DFT results

Compound & Symmetry & System & Functional & Remark & Result & measured \\
\hline
Cs$_{4}$AuCuAs$_{2}$ & C2/m & neutral vacant Au site (Va$_\text{Au}$), 32-atom cell, from the pure elements & r²SCAN & - & energy of formation 1.72 eV & - \\
SrNiSi$_{2}$ & R3m & (11$\bar{2}$0) slab, 5.8 Å film & PBEsol & - & surface formation energy 1.03 J m⁻² & - \\
In$_{3}$Ga$_{3}$As$_{5}$Sb & Pmm2 & Zn substituting for In (Zn$_\text{In}$) (next to 4 As), 1 in 6 & PBEsol+D3 & doubtful: it includes the strain energy of another functional's geometry & substitutional energy 0.32 eV & - \\
Pd$_{12}$AuIn$_{3}$ & P4/mmm & neutral vacant In site (Va$_\text{In}$) (site 1 of 2), 32-atom cell & BEEF-vdW & - & electronic density of states near the Fermi level (within about 0.4 eV) 0.899 states/eV per atom & - \\
CaMg$_{3}$ & P6$_{3}$/mmc & (10$\bar{1}$1) slab, 11.8 Å film & r²SCAN & - & electronic density of states near the Fermi level (within about 0.2 eV) 0.618 states/eV per atom & - \\
La$_{3}$Pt$_{3}$Ni & Imm2 & (100) slab, 6.0 Å film & HSE06 & - & workfunction 3.47 eV & - \\
Ti5TaIr2 & P-4m2 & neutral Ti vacancy (site 1 of 2), 32-atom cell & r2SCAN+SOC & - & electronic density of states near the Fermi level (within about 0.4 eV) 1.098 states/eV per atom & - \\
barium aluminum oxide (BaAl$_{2}$O$_{4}$) & Ama2 & - & SevenNet-l3i5 (machine-learned potential) & - & G$_{VRH}$ 41.04 GPa; Hill-averaged Young's modulus 105.9 GPa; ν (Hill average) 0.291; polycrystalline P-wave velocity 5.942 km s⁻¹; speed of sound (shear waves, polycrystal) 3.228 km s⁻¹; Debye temperature (elastic) 431.2 K & BaAl2O4 (P63): Debye temperature = 428 K (polycrystal, calorimetric, relaxation calorimetry) \\
platinous sulfide (PtS) & P4$_{2}$/m & - & WC & - & theoretical largest eigenvalue gap in the neighborhood of the Fermi level 0.202 eV; theoretical HOMO-LUMO gap 0.202 eV & PtS (P42/mmc): optical gap = 0.8 eV (300 K, direct) \\
Mn$_{3}$PtS$_{8}$ & R$\bar{3}$m & ultrathin sheet, 2 layers & rVV10 & - & ionization energy 6.10 eV & - \\
TiCuB & Cmcm & Ga substituting for B, 1 in 10 & r²SCAN & - & electronic density of states near the Fermi level (within about 0.4 eV) 0.318 states/eV per atom & - \\
Sn$_{2}$TiO$_{4}$ & P4$_{2}$/mbc & H substituting for O (H$_\text{O}$) (next to 1 Sn and 2 Ti), 1 in 16 & HSE06 & - & theoretical HOMO-LUMO gap 1.339 eV; net μ$_{spin}$ per cell 1 Bohr magnetons; largest atomic spin magnetic moment 0.372 Bohr magnetons & - \\
CaMg$_{3}$Cu$_{3}$ & P6$_{3}$/m & - & SG4 & doubtful: it includes the strain energy of another functional's geometry & E$_{f}$ -0.01 eV per atom & - \\
Ca$_{2}$MnGaO$_{5}$ & Cm & - & PBEsol+DMFT & - & maximum PM-phase persistent d-shell moment 3.867 Bohr magnetons; largest instantaneous d-electron local moment 3.952 Bohr magnetons & - \\
Sc$_{2}$TaNbO$_{8}$ & P2 & - & PBEsol & - & lowest photon energy hν with α ≥ 10 μm⁻¹ 3.841 eV; spectral reflectance at 589 nm 18.45 %; index of refraction n for 589 nm light 2.506; Im(ñ) at 589 nm 0.000; index of refraction n for 193 nm light 1.929; Im(ñ) at 193 nm 1.673 & - \\
SrLa$_{5}$In$_{6}$ & Immm & neutral La on the In site (La$_\text{In}$) (next to 6 In, 6 La and 2 Sr), 24-atom cell & HSE06 & - & electronic density of states near the Fermi level (within about 0.4 eV) 0.609 states/eV per atom & - \\
Ge2SbSe3 & P-1 & neutral Sb interstitial, 36-atom cell, from the pure elements & mBEEF & doubtful: it includes the strain energy of another functional's geometry & energy of formation 1.33 eV & - \\
Ca3Fe3Si2SbO14 & P321 & neutral Sb-on-Fe antisite, 46-atom cell & r2SCAN+rVV10 & not the ground state & net μ$_{spin}$ per cell 23 Bohr magnetons; largest atomic spin magnetic moment 3.806 Bohr magnetons & - \\
B1 indium monophosphide & - & Au substituting for In (Au$_\text{In}$), 1 in 27 & BLYP & doubtful: it includes the strain energy of another functional's geometry & substitutional energy 0.83 eV & - \\
Nb$_{5}$Mo & P4/mmm & Ti substituting for Nb (Ti$_\text{Nb}$) (site 1 of 3), 1 in 20 & r²SCAN & - & electronic density of states near the Fermi level (within about 0.4 eV) 1.191 states/eV per atom & - \\
YSc2Zn & P4/mmm & neutral Zn vacancy, 32-atom cell, from the pure elements & r²SCAN & - & energy of formation 1.76 eV & - \\
dicobalt boride (Co$_{2}$B) & I4/mmm & - & HSE06 & - & electronic density of states near the Fermi level (within about 0.4 eV) 0.283 states/eV per atom; spin polarisation in the vicinity of the Fermi level -43.92 %; largest atomic spin magnetic moment 1.252 Bohr magnetons & Co2B (I4/mcm): ordered moment = 0.81 μB (single crystal, for Co, magnetometry) \\
braggite (PdPt$_{3}$S$_{4}$) & - & P substituting for S (P$_\text{S}$), 1 in 16 & B1WC & - & theoretical largest eigenvalue gap in the neighborhood of the Fermi level 0.813 eV; theoretical HOMO-LUMO gap 0.000 eV & - \\
Ca$_{2}$Pd$_{3}$AgAs$_{4}$ & P$\bar{4}$m2 & Au substituting for Ag (Au$_\text{Ag}$), 1 in 4 & r²SCAN & - & electronic density of states near the Fermi level (within about 0.4 eV) 0.339 states/eV per atom & - \\